First-principles data

compound & space group & system & functional & remark & result & observed \\
\hline
LaCoO$_{3}$ & R$\bar{3}$c, no. 167 & ion: H, by: interstitial & the learned potential PET-MAD (on structures that it relaxed and DFT didn't) & - & ML-potential diffusion barrier for interstitial H 0.27 eV; MLIP hydrogen interstitial migration energy for three-dimensional diffusion 0.36 eV & - \\
UPS & I4mm, no. 107 & - & PBE & - & magnetization M 0.7 μ_B/atom & UPS (P4/nmm): saturation moment per atom 0.3433 μB (single crystal, 20 K, vibrating-sample magnetometry) \\
SrCo$_{3}$O$_{5}$ & Cmcm, no. 63 & - & r2SCAN & - & magnetization M 0.0 μ_B/atom & - \\
KLi$_{2}$P & Fm$\bar{3}$m, no. 225 & - & HSE06 & - & computed bandgap energy 2.8 eV & - \\
Cd2TeSe & R3m & - & rev-vdW-DF2 & - & E$_{form}$ -0.5 eV per atom & - \\
KVOF$_{3}$ & Cmc2$_{1}$, no. 36 & - & r2SCAN & - & computed bandgap energy 1.9 eV & - \\
LuHCl$_{2}$ & P6$_{3}$/mmc, no. 194 & - & HSE06 & - & magnetization M 0.0 μ_B/atom & - \\
NaLi$_{2}$PS$_{4}$ & P$\bar{4}$2m, no. 111 & - & HSE06 & - & cell volume per atom 31 A^3/atom & - \\
orthorhombic LaScO$_{3}$ & - & - & PBE & - & magnetization M 0.0 μ_B/atom & - \\
Na$_{2}$FeBr$_{4}$ & Cmmm, no. 65 & - & HSE06 & - & computed bandgap energy 3.8 eV & - \\
PrNi$_{3}$Ge$_{2}$ & P6/mmm, no. 191 & - & PBE & 4f moments left out & magnetization M 0.0 μ_B/atom & - \\
ScMg$_{3}$ & Fm$\bar{3}$m, no. 225 & - & r2SCAN & - & cell volume per atom 22 A^3/atom & - \\